Simulation summary

WTaS4 (P-6m2) by DFT (LDA) → V/N 17.7 A^3/atom
Au3AlSbBi (P21/m) by PET-MAD-S 1.6 (machine-learned potential) (remark: doubtful: it relaxed to a cell whose proportions differ from the given one's by over 8%) → V/N 22.9 A^3/atom
Sr2PdAg (P4/mmm) by DFT-PBEsol → V/N 26.5 A^3/atom
plutonium oxyfluoride (P4/nmm) by PBEsol+U → V/N 15.0 A^3/atom
molybdenum diphosphide (C2/m), -1.2% uniaxial strain along [001] by DFT (LDA) → V/N 14.1 A^3/atom
TiScPbBaO6 (F-43m) by DFT-r2SCAN → V/N 13.3 A^3/atom
C16H6F4N2O2 (P2_1/c), at 6 GPa by r2SCAN+D3(BJ) → V/N 8.3 A^3/atom; vs experimental value: C16H6F4N2O2 (P21/c) at ambient pressure: volume 10.29 Å³/atom (100 K, diffraction)
Au4HfScSi2 (Amm2), -0.8% biaxial strain in the (001) plane by DFT-r2SCAN → V/N 17.3 A^3/atom
Si5C (P2/m), -1.5% biaxial strain in the (001) plane by DFT-r2SCAN → V/N 16.1 A^3/atom
Mg2CdCl6 (C2/m) by rev-vdW-DF2 → V/N 23.1 A^3/atom
PtAg2Ti (P4/mmm) by DFT-PBEsol → V/N 16.1 A^3/atom
La8Hg2Ag (C2/m) by DFT-PBEsol → V/N 30.4 A^3/atom